First-principles data

In the lab, the (110) surface of AlSb (F-43m) shows a work function of 4.86 eV ((110) face). At the GGA-PBEsol level, the (1 1 0) aluminum antimonide surface (d_slab = 6.5 Å) shows a work function of 5.0 eV.
According to GGA-PBEsol, the (110) surface of B2 CoAl [Pm-3m] (10.0 Å film) has a work function of 5.0 eV.
According to GGA-PBEsol, the (1 0 0) PdPtGeSi surface [Pmn2₁] (d_slab = 5.4 Å) has a work function of 4.7 eV.
At the r²SCAN level, a slab cut parallel to the (112̄0) plane of manganese antimonide (thickness of about 8 Å, with substitution of the outermost Mn by Ni) (remark: doubtful) shows a work function of 4.9 eV.
According to GGA-PBEsol, the (10-10) surface of CrPtTe2 [P-3m1] (10.9 Å film) has a work function of 4.7 eV.
According to r²SCAN, the (0 1 0) NiIrSi₂ surface [Pmc2₁] (d_slab = 12.0 Å) has a work function of 4.7 eV.
According to GGA-PBE, the (1 0 0) FeB-type titanium monosilicide surface (d_slab = 16.3 Å) has a work function of 2.9 eV.
At the GGA-PBEsol level, the (1 0 0) NiPdGe surface [Pmn2₁] (d_slab = 5.8 Å) shows a work function of 4.7 eV.